Calculated properties

With r²SCAN, we obtain for Dion–Jacobson CsBa₂Ta₃O₁₀ a density of 7.38 g/cm³, an energy above competing phases of -4 meV/atom and a cohesive energy of 6.74 eV/atom.

With PBEsol, we obtain for SrZn₂ (space group P6/mmm, hexagonal) (wavelength: 633, thickness: 10) a chroma C* of 9, a share of sunlight that a flat surface absorbs of 28 %, a transmittance of daylight through a film 10 nm thick of 50 %, a width of the hyperbolic range of photon energy of 0.00 eV and a contrast of the reflectance between polarisations at 633 nm of 43 points.

Calculations on NaCaGdF₆ (space group P3, trigonal) with r²SCAN (remark: the magnetic order is undecided) yield a magnetic moment of 0.00 μB per atom.

With HSE06, we obtain for BaZnPF (space group P4/nmm, tetragonal) a calculated band gap of 1.24 eV.

Calculations on MgGa₂As₂Se₂S₂ (space group P-3m1, trigonal) with optB86b-vdW yield a formation energy of -0.60 eV per atom.

With G0W0@r2SCAN (with r2SCAN's spin-orbit coupling added), we obtain for Sr₃WO₆ (tristrontium tungstate) (space group R-3, rhombohedral) a calculated least direct gap by G0W0 with spin-orbit coupling of 5.27 eV and a calculated excess of the least direct gap over the band gap by G0W0 with spin-orbit coupling of 0.16 eV.

With self-consistent phonons (a learned potential corrected by r2SCAN, on DFT's structure as the potential relaxed it when warm), we obtain for α-AgGaO2 (space group R-3m) (temperature: 300) a lowest static frequency in the superlattice at 300 K by SCPH in a potential corrected to r2SCAN of 27 cm⁻¹, a static frequency of the softest mode that doubles the cell at 300 K by SCPH in a potential corrected to r2SCAN of 27 cm⁻¹, a static frequency of the lowest optical mode at Γ at 300 K by SCPH in a potential corrected to r2SCAN of 77 cm⁻¹, a static frequency of the lowest optical mode at Γ, if it's polar, at 300 K by SCPH in a potential corrected to r2SCAN of 77 cm⁻¹, an anharmonicity σ at 300 K by SCPH in a potential corrected to r2SCAN of 0.23 and a volume at 300 K by SCPH in a potential corrected to r2SCAN of 12.10 Å³ per atom. In experiments on AgGaO2 (Pna21), the volume is 13.59 Å³/atom (293 K, diffraction).

Calculations on PbMg(CO₃)₂ (space group R32, rhombohedral) with r²SCAN yield a highest vibration at Γ, without the longitudinal shift of 1453 cm⁻¹, a strongest Raman line between 120 and 400 cm⁻¹ of 259 cm⁻¹, a scattering efficiency of the strongest Raman line between 120 and 400 cm⁻¹ of 21.7 10⁻⁹ per cm and steradian, a scattering efficiency of all the Raman lines between 120 and 400 cm⁻¹, longitudinal ones aside of 50.0 10⁻⁹ per cm and steradian and a share of the strongest Raman line between 120 and 400 cm⁻¹ in the spectrum's area of 7 %.

With r2SCAN+rVV10, we obtain for Y₂Tl₅O₂ (space group I4/mmm, tetragonal) a highest plasma frequency of any direction of 6.02 eV and a difference between the highest and the lowest plasma frequency of 4.05 eV.

With r²SCAN, we obtain for YThAs2 (space group R-3m) a phonon-limited resistivity at 300 K along the best direction in r2SCAN of 15.46 μΩ cm, a ratio of the highest to the lowest resistivity by direction in r2SCAN of 1.22, a phonon-limited resistivity at 77 K by Ziman's formula in r2SCAN of 2.89 μΩ cm, a rise of the phonon-limited resistivity with temperature at 300 K in r2SCAN of 0.36 % per K, a Drude lifetime of the electrons at 300 K of 14.1 fs and a plasma energy in r2SCAN of 4.45 eV.

Calculations on Sc2ZrO5 (space group P-1) with r²SCAN yield a volume of 11.7 Å³ per atom.

Calculations on Ba₂Ag₂I (space group R-3m, rhombohedral) with r2SCAN+rVV10 yield a magnetic moment of 0.00 μB per atom.

Calculations on MgCu2Ga (space group Fm-3m) with r2SCAN, from the optical spectrum yield a plasma energy of the free electrons of 7.94 eV.

Calculations on HfNb₂B₂ (space group Amm2, orthorhombic) with a learned potential, which relaxed it where DFT didn't yield a volume, as a learned potential alone relaxes it of 13.30 Å³ per atom, a formation energy, as a learned potential alone relaxes it of -0.601 eV per atom and an energy above rivals, as a learned potential alone relaxes it of 80 meV per atom.

With r2SCAN+D4, we obtain for tellurite (tellurium(IV) oxide) a volume of 15.4 Å³ per atom. As measured, it has a volume of 15.36 Å³/atom (diffraction).

With r2SCAN+rVV10, we obtain for NaReP2 (space group P63/mmc) a calculated band gap of 1.02 eV.

Calculations on Ba7Hf6TiO21 (space group R-3) with r²SCAN yield an electronic permittivity of 4.53, a lowest optical vibration at Γ of 76 cm⁻¹, a highest vibration at Γ, with the longitudinal shift of 782 cm⁻¹ and a mean frequency of the polar vibrations of 127 cm⁻¹.

With r2SCAN, of the electrons alone, we obtain for Na₂PdC₂ (space group P-3m1, trigonal) a refractive index of 2.558 and a birefringence of 0.979.

With r²SCAN, we obtain for LuIr₃Si₂ (space group P6/mmm, hexagonal) a magnetic moment of 0.00 μB per atom.

With r²SCAN, we obtain for RbClF₂ (space group R-3m, rhombohedral) (window: 50 400) a strongest Raman line between 50 and 400 cm⁻¹ of 139 cm⁻¹, a scattering efficiency of the strongest Raman line between 50 and 400 cm⁻¹ of 161.7 10⁻⁹ per cm and steradian, a scattering efficiency of all the Raman lines between 50 and 400 cm⁻¹, longitudinal ones aside of 161.7 10⁻⁹ per cm and steradian, a share of the strongest Raman line between 50 and 400 cm⁻¹ in the area of all above 50 cm⁻¹, longitudinal ones aside of 54 % and a highest vibration at Γ, without the longitudinal shift of 457 cm⁻¹.

Calculations on Li₂MgTiO₄ (space group C2, monoclinic) with r²SCAN (remark: without LO-TO splitting) yield a highest zone-center phonon of 588 cm⁻¹.

Calculations on Rb2SeI2Br4 (space group I4/m) with r²SCAN yield an electronic permittivity of 4.92.

Calculations on ThSi (thorium monosilicide) (space group Pnma, orthorhombic) with isotropic Eliashberg theory in PBEsol yield a superconducting temperature by isotropic Eliashberg theory of 0.3 K.

With r²SCAN, we obtain for Li₂CaSnS₄ (space group I-42m, tetragonal) a density of 2.90 g/cm³ and a cohesive energy of 3.90 eV/atom.